{"compound": "ZrCoSi", "space_group": "P2₁/m, No. 11", "system": "(010) surface, 7.5 Å thick", "method": "SG4", "density of states within about 0.2 eV of the Fermi level [states/eV per atom]": 0.832}
{"compound": "Ba4Sr2Ca3", "space_group": "C2/m", "method": "PBEsol", "density of states within about 0.2 eV of the Fermi level [states/eV per atom]": 1.440, "shear modulus (Hill average) [GPa]": 5.89, "Young's modulus (Hill average) [GPa]": 15.13, "Poisson's ratio (Hill average)": 0.285, "longitudinal speed of sound in a polycrystal [km/s]": 2.518, "transverse speed of sound in a polycrystal [km/s]": 1.381}
{"compound": "BiSbAs₂", "space_group": "Pm, No. 6", "system": "Sb_Bi×, 32-atom host supercell", "method": "r2SCAN", "density of states within about 0.4 eV of the Fermi level [states/eV per atom]": 0.127}
{"compound": "Zr2N2Te", "space_group": "P-3m1", "method": "PET-OMAD-S (machine-learned potential)", "volume [Å³/atom]": 16.4}
{"compound": "ScNbFeSi2", "space_group": "C2/m", "method": "PBEsol", "calculated band gap [eV]": 0.00}
{"compound": "Cu₃GeO₄", "space_group": "Pmn2₁, No. 31", "system": "(110) surface, 8.3 Å thick", "method": "PBEsol", "remark": "doubtful: the average over energy may be far from the value at the Fermi level itself, and can even change the other way", "density of states within about 0.2 eV of the Fermi level [states/eV per atom]": 0.369}
{"compound": "delafossite silver indium oxide", "system": "Se_Ag, 1 in every 16 substituted", "method": "LDA", "remark": "doubtful: the moment doesn't fit the electron count, so bands are partly filled on this k-mesh", "net spin moment of the cell [μB]": 1.122, "largest spin moment on one atom [μB]": 0.313}
{"compound": "NbWMo₂Te₈", "space_group": "Pm, No. 6", "system": "Sb_Te (site 7 of 8), 1 in every 32 substituted", "method": "r2SCAN+D3(BJ)", "substitution energy [eV]": 0.73}
{"compound": "SrPdAl₃", "space_group": "I4mm, No. 107", "system": "(100) surface, 8.7 Å thick", "method": "HSE06", "remark": "doubtful: it includes the strain energy of another functional's geometry", "surface energy [J/m2]": 1.04}
{"compound": "BaIn₃Bi", "system": "(100)-oriented film, about 7 Å thick, with aluminum in place of the outermost indium", "method": "r2SCAN", "remark": "doubtful", "density of states within about 0.2 eV of the Fermi level [states/eV per atom]": 0.636}
{"compound": "IrCo₃Al₄", "space_group": "P4/mmm, No. 123", "system": "Va_Ir×, 32-site supercell, all Δμ = 0 relative to the elemental phases", "method": "MACE-MPA-0 (machine-learned potential)", "formation energy [eV]": 2.02}
{"compound": "YRhPO", "space_group": "P4/nmm, No. 129", "method": "MACE-MPA-0 (machine-learned potential)", "shear modulus (Hill average) [GPa]": 39.78, "Young's modulus (Hill average) [GPa]": 107.0, "elastic constant C11 [GPa]": 225.2, "elastic constant C12 [GPa]": 84.45, "elastic constant C13 [GPa]": 78.48, "elastic constant C33 [GPa]": 133.6}
{"compound": "Y₅S₇", "space_group": "C2/m, No. 12", "system": "Br_S (site 2 of 4), 1 in every 21 substituted", "method": "HSE06", "substitution energy [eV]": 1.23}
{"compound": "Ni₅SnSe₂", "space_group": "I4/mmm, No. 139", "system": "two-dimensional (2D) nanosheet, 2-layer stack", "method": "r2SCAN+rVV10", "mean distance to the nearest neighbour [Å]": 2.382, "height between the outermost atoms [Å]": 15.62}
{"compound": "Ca₃Mg₄", "space_group": "P6₃/m, No. 176", "system": "(0001) surface, 10.9 Å thick", "method": "HSE06", "work function [eV]": 3.27}
{"compound": "La3ScO6", "space_group": "Amm2", "system": "F substituting for O (next to 2 Sc), 1 in 18", "method": "DSH", "net spin moment of the cell [μB]": 1, "largest spin moment on one atom [μB]": 0.100}
{"compound": "Cs₂MgI₄", "space_group": "I4/mmm, No. 139", "method": "MACE-MPA-0 (machine-learned potential)", "formation energy [eV/atom]": -1.48}
{"compound": "Ba₂Fe₂OSe₂F₂", "space_group": "I4/mmm, No. 139", "system": "Va_F×, 36-atom host supercell", "method": "HSE06", "density of states within about 0.4 eV of the Fermi level [states/eV per atom]": 0.047, "spin polarisation near the Fermi level [%]": -97.64, "net spin moment of the cell [μB]": 31, "largest spin moment on one atom [μB]": 3.462}
{"compound": "angelellite (Fe₄As₂O₁₁)", "method": "PBEsol+DMFT", "remark": "not the ground state", "largest lasting moment of a d shell in the paramagnet [μB]": 4.726, "largest instantaneous moment of a d shell [μB]": 4.752}
{"compound": "La₂Cr₂CSi₂", "space_group": "I4/mmm, No. 139", "method": "r2SCAN", "lattice constant a [Å]": 4.016, "lattice constant c [Å]": 16.36, "density [g/cm³]": 5.667, "mean distance to the nearest neighbour [Å]": 2.294, "mean distance from La to its nearest neighbour [Å]": 2.541}
{"compound": "Au₃Ag₈", "space_group": "C2/m, No. 12", "method": "PBEsol", "elastic Debye temperature [K]": 216.3}
{"compound": "AuAgSn4", "space_group": "C2/m", "system": "Ge substituting for Sn, 1 in 16", "method": "r2SCAN", "lattice constant a [Å]": 6.698, "lattice constant b [Å]": 6.687, "lattice constant c [Å]": 6.758, "mean distance from the doped site to its 10 nearest neighbours [Å]": 3.141, "change in volume per atom [%]": -1.037}
{"compound": "ordered PbS₀.₆₂₅Se₀.₃₇₅", "space_group": "P1, No. 1", "system": "Sb_Pb (site 3 of 8), 1 in every 16 substituted", "method": "PBEsol", "lattice constant a [Å]": 4.229, "lattice constant b [Å]": 9.442, "lattice constant c [Å]": 11.12, "mean distance from the doped site to its 6 nearest neighbours [Å]": 2.828, "change in volume per atom [%]": -0.697}
{"compound": "chalcopyrite copper gallium diselenide", "method": "PBEsol", "volume [Å³/atom]": 21.7, "observed": "volume 21.76 Å³/atom (293 K, diffraction)"}
{"compound": "chalcopyrite CuTlS₂", "system": "Va_S×, 32-site supercell, all Δμ = 0 relative to the elemental phases", "method": "PET-MAD-S 1.6+D3(BJ) (machine-learned potential)", "formation energy [eV]": 1.12}
{"compound": "Y₂Sc₄Ge₃O₂", "space_group": "I4/mmm, No. 139", "system": "Va_Y×, 33-atom host supercell", "method": "HISS", "density of states within about 0.4 eV of the Fermi level [states/eV per atom]": 0.296}
{"compound": "orthorhombic copper germanate", "system": "two-dimensional (2D) nanosheet, 1-layer slab", "method": "LDA+U", "remark": "not the ground state", "ionization energy [eV]": 7.13}
{"compound": "UAsS", "space_group": "P4/nmm, No. 129", "system": "(100) surface, 5.7 Å thick", "method": "PBEsol", "work function [eV]": 3.70}
{"compound": "Y₈CTe₄Se₃", "space_group": "R-3m, No. 166", "system": "C_Se×, 32-atom host supercell", "method": "r2SCAN", "mean outward shift of the defect site's first shell of neighbours [Å]": -0.289, "largest shift of a host atom [Å]": 0.349}
{"compound": "CaZn₂AlSi", "system": "(100)-oriented film, film thickness ca. 12 Å, Miller indices {100} in the underlying tetragonal lattice, Sr substitution at the outermost Ca positions", "method": "HSE06", "work function [eV]": 3.71}
{"compound": "SrIrCuZn", "space_group": "R3m, No. 160", "system": "Va_Sr×, 32-atom host supercell", "method": "HSE12s", "density of states within about 0.4 eV of the Fermi level [states/eV per atom]": 0.321}
{"compound": "CaAu5Ga2", "space_group": "Immm", "method": "r2SCAN-L", "remark": "doubtful: it includes the strain energy of another functional's geometry", "formation energy [eV/atom]": -0.35}